hybrid DFT (HSE06) predicts that a neutral native I interstitial in Zn3AsBr2I (Pm) (supercell of 28 atoms) has a calculated largest spacing between adjacent energy levels near the Fermi level of 2.242 eV and a calculated energy gap between occupied and unoccupied states of 0.000 eV.
hybrid DFT (HSE06) predicts that a neutral As vacancy (site 2 of 7) in In7AlPAs7 (Pmm2) (32-atom cell) has a calculated largest spacing between adjacent energy levels near the Fermi level of 0.466 eV and a calculated energy gap between occupied and unoccupied states of 0.000 eV.
hybrid DFT (HSE06) gives a neutral Ga-on-P antisite (site 4 of 4) in Ga7AlP4As4 (R3m) (supercell of 48 atoms) (remark: doubtful: the moment doesn't fit the electron count, so bands are partly filled on this k-mesh) a calculated largest spacing between adjacent energy levels near the Fermi level of 0.848 eV, a calculated energy gap between occupied and unoccupied states of 0.000 eV, a net μ_spin per cell of 1 Bohr magnetons and a largest local spin magnetic moment μ_spin of 0.128 Bohr magnetons.
hybrid DFT (HSE06) gives a Cs-for-Rb substitution in rubidium hydrosulfide (R3m) (on 1 of 12 sublattice sites) a calculated largest spacing between adjacent energy levels near the Fermi level of 4.253 eV and a calculated energy gap between occupied and unoccupied states of 4.253 eV.
rev-vdW-DF2 predicts that strontium metasilicate (Pm-3m) has a calculated largest spacing between adjacent energy levels near the Fermi level of 2.429 eV and a calculated energy gap between occupied and unoccupied states of 2.429 eV.
HSE06@PBE predicts that a neutral missing S atom in KCNS (Pbcm) (supercell of 32 atoms) has a calculated largest spacing between adjacent energy levels near the Fermi level of 5.311 eV and a calculated energy gap between occupied and unoccupied states of 5.311 eV.
DFT (r2SCAN) predicts that As substituting for V in YVO4 (I41/amd) (1 in 8) has a calculated largest spacing between adjacent energy levels near the Fermi level of 3.455 eV and a calculated energy gap between occupied and unoccupied states of 3.455 eV. In the lab, undoped YVO4 (I41/amd) shows a band gap of 3.8 eV.
hybrid DFT (HSE06) predicts that a Cl-for-S substitution (site 3 of 4) in AgS2 (silver sulfide) (Cc) (on 1 of 32 sublattice sites) (remark: doubtful) has a calculated largest spacing between adjacent energy levels near the Fermi level of 1.260 eV.
WC predicts that a neutral missing Mg atom (site 2 of 2) in Mg2Cd3HgTe6 (magnesium cadmium mercury telluride) (P3m1) (supercell of 36 atoms) (remark: doubtful) has a calculated largest spacing between adjacent energy levels near the Fermi level of 0.655 eV.
hybrid DFT (HSE06) predicts that Si substituting for Al in MgInAlSe4 (I-4) (1 in 8) has a calculated largest spacing between adjacent energy levels near the Fermi level of 2.599 eV and a calculated energy gap between occupied and unoccupied states of 0.000 eV.
DFT (PBEsol) predicts that a Sn-for-Mg substitution in magnesium telluride (F-43m) (on 1 of 27 sublattice sites) has a calculated largest spacing between adjacent energy levels near the Fermi level of 1.143 eV and a calculated energy gap between occupied and unoccupied states of 1.143 eV. As measured, undoped MgTe (F-43m) has a band gap of 3.67 eV (2 K).
DFT (LDA) predicts that hafnium trisulfide (P21/m) has a calculated largest spacing between adjacent energy levels near the Fermi level of 0.882 eV and a calculated energy gap between occupied and unoccupied states of 0.882 eV. Experiment gives it an optical gap of 2.8 eV (ZrSe3 type, optical absorption).
hybrid DFT (HSE06) predicts that a neutral As-on-Al antisite in Ga4AlP2As3 (Imm2) (supercell of 50 atoms) has a calculated largest spacing between adjacent energy levels near the Fermi level of 1.003 eV and a calculated energy gap between occupied and unoccupied states of 1.003 eV.
MGGAC gives a neutral Ga-on-Al antisite (site 2 of 2) in InGa2Al5N8 (indium gallium aluminum nitride) (P-4m2) (supercell of 32 atoms) a calculated largest spacing between adjacent energy levels near the Fermi level of 3.287 eV and a calculated energy gap between occupied and unoccupied states of 3.287 eV.
AM05 predicts that Mg2Pb4S3Se3 (P1) has a calculated largest spacing between adjacent energy levels near the Fermi level of 0.555 eV and a calculated energy gap between occupied and unoccupied states of 0.555 eV.
hybrid DFT (HSE06) gives a Cu-for-Pd substitution in SrPdBi2O6 (strontium palladium bismuth oxide) (R3) (on 1 of 4 sublattice sites) (remark: doubtful) a calculated largest spacing between adjacent energy levels near the Fermi level of 0.998 eV.
GW (G0W0@HSE06) predicts that stannite CuZn2InS4 has a calculated largest spacing between adjacent energy levels near the Fermi level of 2.052 eV and a calculated energy gap between occupied and unoccupied states of 2.052 eV.
HISS gives Ga2Al2NP3 (P1) a calculated largest spacing between adjacent energy levels near the Fermi level of 1.442 eV and a calculated energy gap between occupied and unoccupied states of 1.442 eV.
PBEsol+D3(BJ) gives Al substituting for Ga (site 2 of 4) in Ga7NAs6 (I-4m2) (1 in 14) a calculated largest spacing between adjacent energy levels near the Fermi level of 0.244 eV and a calculated energy gap between occupied and unoccupied states of 0.244 eV.
CAM-B3LYP gives a neutral In-on-Sc antisite (site 2 of 3) in YSc6InN8 (yttrium scandium indium nitride) (P4/mmm) (supercell of 32 atoms) (remark: doubtful) a calculated largest spacing between adjacent energy levels near the Fermi level of 4.329 eV.
hybrid DFT (HSE06) gives a Ba-for-K substitution in potassium dichloroiodate (P63/mmc) (on 1 of 8 sublattice sites) a calculated largest spacing between adjacent energy levels near the Fermi level of 2.737 eV and a calculated energy gap between occupied and unoccupied states of 0.000 eV.
hybrid DFT (HSE06) gives a neutral native Ca interstitial in LiCaSb (lithium calcium antimonide) (Pnma) (supercell of 24 atoms) a calculated largest spacing between adjacent energy levels near the Fermi level of 1.342 eV and a calculated energy gap between occupied and unoccupied states of 0.000 eV.
hybrid DFT (HSE06) gives Cd4SSe3 (Pmm2) a calculated largest spacing between adjacent energy levels near the Fermi level of 1.576 eV and a calculated energy gap between occupied and unoccupied states of 1.576 eV.
DD-RSH-CAM predicts that the neutral Li interstitial in Na2Te3Mo3O16 (C2) (supercell of 24 atoms) (remark: doubtful) has a calculated largest spacing between adjacent energy levels near the Fermi level of 2.415 eV. Experiment gives undoped Na2Te3Mo3O16 (C2) a band gap of 2.95 eV.
DD-r2SCANH gives palmierite-type Ba3Nb2O8 (R-3m) a calculated largest spacing between adjacent energy levels near the Fermi level of 7.518 eV and a calculated energy gap between occupied and unoccupied states of 7.518 eV.
DD-RSH-CAM predicts that strontium orthostannate (Cmce) has a calculated largest spacing between adjacent energy levels near the Fermi level of 6.211 eV and a calculated energy gap between occupied and unoccupied states of 6.211 eV. Experiment gives it an optical gap of 4.6 eV (roughly, at an unstated temperature, by optical absorption).
hybrid DFT (HSE06) gives Ge3GaSi32 (Fmm2) a calculated largest spacing between adjacent energy levels near the Fermi level of 0.641 eV and a calculated energy gap between occupied and unoccupied states of 0.000 eV.
GW (G0W0@r2SCAN) predicts that an As-for-P substitution (site 2 of 2) in HgP2 (mercury phosphide) (Cm) (on 1 of 24 sublattice sites) has a calculated largest spacing between adjacent energy levels near the Fermi level of 1.012 eV and a calculated energy gap between occupied and unoccupied states of 1.012 eV.
DFT (r2SCAN) predicts that a neutral missing F atom (next to 1 Sc and 1 Sn) in ScSnF5 (scandium tin fluoride) (C2/c) (supercell of 28 atoms) has a calculated largest spacing between adjacent energy levels near the Fermi level of 2.287 eV and a calculated energy gap between occupied and unoccupied states of 1.197 eV.
SCAN+rVV10 predicts that a P-for-Se substitution in Ag3TeSe3Br (R3m) (on 1 of 12 sublattice sites) (remark: doubtful) has a calculated largest spacing between adjacent energy levels near the Fermi level of 0.439 eV.
RS-DDH+SOC gives a neutral missing Te atom in MgCd2S2Te (P3m1) (supercell of 24 atoms) a calculated largest spacing between adjacent energy levels near the Fermi level of 1.680 eV and a calculated energy gap between occupied and unoccupied states of 1.680 eV.
EV93 predicts that 3R-silver indium oxide has a calculated largest spacing between adjacent energy levels near the Fermi level of 0.679 eV and a calculated energy gap between occupied and unoccupied states of 0.679 eV. Experiment gives AgInO2 (R-3m) a band gap of 2.05 eV (3-layer polytype, powder, diffuse reflectance).